Computed values

We ran r2SCAN on lithium titanosilicate (Pnma) (remark: without LO-TO splitting) and found that its highest phonon wavenumber at q = 0 (without LO–TO splitting) is 1043 1/cm.

When aluminium iodate (P6₃) is calculated with r2SCAN (remark: without LO-TO splitting), the highest phonon wavenumber at q = 0 (without LO–TO splitting) is 841 1/cm.

We ran r2SCAN on CaGa₄O₈Sr (P2₁) (remark: without LO-TO splitting) and found that its highest phonon wavenumber at q = 0 (without LO–TO splitting) is 783 1/cm.

We ran PBE0 on Ba₆HfO₈ (Fm3̄m) (remark: without LO-TO splitting) and found that its highest phonon wavenumber at q = 0 (without LO–TO splitting) is 561 1/cm.

We ran r2SCAN+U on In2V2O7 (C2/m) (remark: without LO-TO splitting) and found that its highest phonon wavenumber at q = 0 (without LO–TO splitting) is 792 1/cm.

When O₈Ta₂Zn₃ (C2/c) is calculated with HSE06 (remark: without LO-TO splitting), the highest phonon wavenumber at q = 0 (without LO–TO splitting) is 834 1/cm.

When Ba₃CrO₆ (Cmc2₁) is calculated with r2SCAN (remark: without LO-TO splitting), the highest phonon wavenumber at q = 0 (without LO–TO splitting) is 915 1/cm.

We ran r2SCAN0 on Mg(IO3)2·H2O (P21/c) (remark: without LO-TO splitting) and found that its highest phonon wavenumber at q = 0 (without LO–TO splitting) is 3796 1/cm.

We ran HSE06 on monazite-type bismuth orthoarsenate (remark: without LO-TO splitting) and found that its highest phonon wavenumber at q = 0 (without LO–TO splitting) is 867 1/cm.

We ran B3LYP on As₄BeGe₂Mg (I4̄) (remark: without LO-TO splitting) and found that its highest phonon wavenumber at q = 0 (without LO–TO splitting) is 460 1/cm.

When Bi₄Cu₃La₃ (I4̄3d) is calculated with r2SCAN (remark: without LO-TO splitting), the highest phonon wavenumber at q = 0 (without LO–TO splitting) is 157 1/cm.

When Bi₂O₂₁S₆ (P1̄) is calculated with r2SCANh (remark: without LO-TO splitting), the highest phonon wavenumber at q = 0 (without LO–TO splitting) is 1417 1/cm.

Experiment gives ZnGeP2 (I-42d) a highest zone-centre phonon of 399 cm⁻¹ (optical phonon spectroscopy). When chalcopyrite zinc germanium diphosphide (I4̄2d) is calculated with HSEsol (remark: without LO-TO splitting), the highest phonon wavenumber at q = 0 (without LO–TO splitting) is 411 1/cm.

We ran r2SCAN on Sn3WO6 (P1) (remark: without LO-TO splitting) and found that its highest phonon wavenumber at q = 0 (without LO–TO splitting) is 980 1/cm.

When magnesium metaborate (C2/c) is calculated with r2SCAN+rVV10 (remark: without LO-TO splitting), the highest phonon wavenumber at q = 0 (without LO–TO splitting) is 1147 1/cm.

When HoK₂O₈P₂Rb (P3̄m1) is calculated with r2SCAN (remark: without LO-TO splitting), the highest phonon wavenumber at q = 0 (without LO–TO splitting) is 1181 1/cm.